{"compound": "alpha-lanthanum carbide", "system": "(001) face, 13.1 Å thick film", "method": "DFT (LDA)", "DOS near E_F (about ±0.2 eV) [states/eV per atom]": 0.304}
{"compound": "monoclinic ordered W0.2Mo0.8", "space_group": "C2/m, no. 12", "method": "DFT-PBE", "separation of the closest pair of atoms [Å]": 2.735}
{"compound": "CoNi3", "space_group": "Cmmm", "system": "neutral Ni vacancy (next to 2 Co and 10 Ni), 32-atom cell, Co-rich", "method": "DFT-PBEsol", "defect formation energy [eV]": 1.72}
{"compound": "marcasite-type RuSb2", "space_group": "Pnnm", "system": "(010) surface, 6.7 Å film", "method": "LAK", "remark": "doubtful: it includes the strain energy of another functional's geometry", "surface formation energy [J m⁻²]": 0.86}
{"compound": "orthorhombic Hf2TiWSi8", "space_group": "C222, no. 21", "system": "neutral interstitial carbon atom, 24-atom supercell, referenced to the pure elements", "method": "SCAN", "remark": "doubtful: it includes the strain energy of another functional's geometry", "defect formation energy [eV]": 2.22}
{"compound": "monoclinic Sn2Ge3SeTe4", "space_group": "Cm, no. 8", "method": "hybrid DFT (HSE06)", "calculated direct gap E_g,dir [eV]": 0.505}
{"compound": "rhombohedral RuCo2Ni2", "space_group": "R-3m, no. 166", "method": "DFT (r2SCAN)", "DOS near E_F (about ±0.4 eV) [states/eV per atom]": 1.125, "spin polarization ratio near the Fermi energy [%]": -41.84, "largest atomic spin magnetic moment [Bohr magnetons]": 1.994}
{"compound": "tetragonal CaN2 (calcium pernitride)", "space_group": "I4/mmm, no. 139", "method": "DFT-PBEsol", "DOS near E_F (about ±0.2 eV) [states/eV per atom]": 0.430, "⟨v_F⟩ [10⁵ m/s]": 5.652}
{"compound": "monoclinic MgZnCd4O6", "space_group": "C2, no. 5", "method": "DFT-PBE", "mixing enthalpy with respect to C2 MgZn5O6 and C2 MgCd5O6 [meV/atom]": 7.887}
{"compound": "rhombohedral PbCdTe2", "space_group": "R-3m, no. 166", "system": "neutral tellurium-on-lead antisite, 28-atom supercell, referenced to the pure elements", "method": "PET-OMAD-S (machine-learned potential)", "defect formation energy [eV]": 1.14}
{"compound": "monoclinic ordered AlP0.25Sb0.75", "space_group": "Cm, no. 8", "method": "HSE06@PBE", "calculated E_g [eV]": 1.25}
{"compound": "trigonal Cd6SSe5", "space_group": "P3m1, no. 156", "system": "neutral cadmium vacancy (site 6 of 6), 36-atom supercell", "method": "DFT-PBEsol", "mean outward NN displacement Δr around the defect [Å]": -0.246, "maximum host-atom displacement [Å]": 0.304}
{"compound": "orthorhombic ordered Sn0.75Ge0.25O2", "space_group": "Immm, no. 71", "system": "gallium at the tin position (site 2 of 2), sublattice concentration 1/6", "method": "revPBE+D3(BJ)", "remark": "doubtful", "net spin magnetization integrated over the cell [Bohr magnetons]": 0.137, "largest atomic spin magnetic moment [Bohr magnetons]": 0.031}
{"compound": "tetragonal Bi2O2Se (bismuth oxyselenide)", "space_group": "I4/mmm, no. 139", "system": "(101) face, 3.7 Å thick film", "method": "DFT-PBE", "remark": "doubtful: it includes the strain energy of another functional's geometry", "surface formation energy [J m⁻²]": 0.29}
{"compound": "Y3Sc2AlN6", "space_group": "P3m1", "system": "neutral N vacancy (site 5 of 6), 36-atom cell", "method": "DFT-PBE", "calculated largest E_g near the Fermi energy [eV]": 0.618, "calculated E_gap (HOMO-LUMO) [eV]": 0.000}
{"compound": "brucite-type CdH2O2", "system": "2D sheet, 1 layer thick", "method": "rev-vdW-DF2", "cleaving energy [J m⁻²]": 0.47}
{"compound": "cubic SrPbNb2O6", "space_group": "Fm-3m, no. 225", "method": "DFT-PBEsol", "volume [Å^3/atom]": 13.1}
{"compound": "trigonal W2C (tungsten hemicarbide)", "space_group": "P-31m, no. 162", "system": "boron at the carbon position (site 1 of 2), sublattice concentration 1/9", "method": "PET-OMat-S (machine-learned potential)", "energy of substitution [eV]": -0.07}
{"compound": "AuGaTe2", "space_group": "R3m", "system": "(11-20) surface, 4.4 Å film", "method": "DFT-PBEsol", "E_vac − E_CBM [eV]": 3.91}
{"compound": "wurtzite boron nitride", "system": "(11-20) face, 5.1 Å thick film", "method": "DFT-PBE", "remark": "doubtful: it includes the strain energy of another functional's geometry", "surface formation energy [J m⁻²]": 2.13}
{"compound": "orthorhombic ordered In0.5Ga0.5N", "space_group": "Pmc21, no. 26", "system": "(010) face, 17.5 Å thick film", "method": "PW91", "E_vac − E_CBM [eV]": 4.44}
{"compound": "monoclinic KRbY2Cd2As4", "space_group": "Cm, no. 8", "method": "PET-MAD-S 1.6 (machine-learned potential)", "E_form [eV atom⁻¹]": -0.89}
{"compound": "monoclinic ordered Hf0.5Ti0.5O2", "space_group": "P21/c, no. 14", "method": "MACE-MPA-0+D3(BJ) (machine-learned potential)", "E_form [eV atom⁻¹]": -3.47, "lab value": "HfTiO4 (orthorhombic alpha-PbO2 type, disordered, Pbcn): formation enthalpy = -2034 kJ/mol (powder, 298 K, oxide-melt solution calorimetry with tabulated oxide enthalpies)"}
{"compound": "L12 Pt3Fe", "space_group": "Pm-3m, no. 221", "system": "(111) face, 8.9 Å thick film", "method": "DFT (r2SCAN)", "remark": "not the ground state", "spin polarization ratio near the Fermi energy [%]": -8.87, "largest atomic spin magnetic moment [Bohr magnetons]": 3.492}
{"compound": "cubic perovskite barium titanium oxide", "system": "niobium at the titanium position, sublattice concentration 1/8", "method": "DFT (LDA)", "remark": "doubtful", "net spin magnetization integrated over the cell [Bohr magnetons]": 0.001, "largest atomic spin magnetic moment [Bohr magnetons]": 0.000}
{"compound": "trigonal ordered Ga0.5Al0.5P", "space_group": "P3m1, no. 156", "system": "(11-20) face, 5.8 Å thick film", "method": "DFT-PBEsol", "E_vac − E_CBM [eV]": 4.66}
{"compound": "orthorhombic ordered Cd0.5Hg0.5Te", "space_group": "Pmc21, no. 26", "system": "(110) face, 11.9 Å thick film", "method": "hybrid DFT (HSE06)", "E_vac − E_CBM [eV]": 4.12}
{"compound": "orthorhombic CoRu2Ni2Si10", "space_group": "Imm2, no. 44", "method": "DFT-PBE", "calculated E_g [eV]": 0.00}
{"compound": "orthorhombic YRe2SiC", "space_group": "Cmcm, no. 63", "method": "MS2", "DOS near E_F (about ±0.4 eV) [states/eV per atom]": 0.496}
{"compound": "tetragonal Ba2CuHgS4", "space_group": "P4/mmm, no. 123", "system": "neutral mercury vacancy, 32-atom supercell, referenced to the pure elements", "method": "SevenNet-l3i5 (machine-learned potential)", "defect formation energy [eV]": 1.02}
{"compound": "rutile molybdenum(IV) oxide", "system": "(001) face, 7.9 Å thick film", "method": "RPBE", "remark": "doubtful: the cells may differ in a second way, such as a distortion that only some of them made, so their differences needn't come from the stated change", "DOS near E_F (about ±0.2 eV) [states/eV per atom]": 0.548, "spin polarization ratio near the Fermi energy [%]": 3.71, "largest atomic spin magnetic moment [Bohr magnetons]": 0.119}
{"compound": "trigonal ZrTiS3Se", "space_group": "P3m1, no. 156", "system": "iodine at the selenium position, sublattice concentration 1/4", "method": "rev-vdW-DF2", "energy of substitution [eV]": -0.18}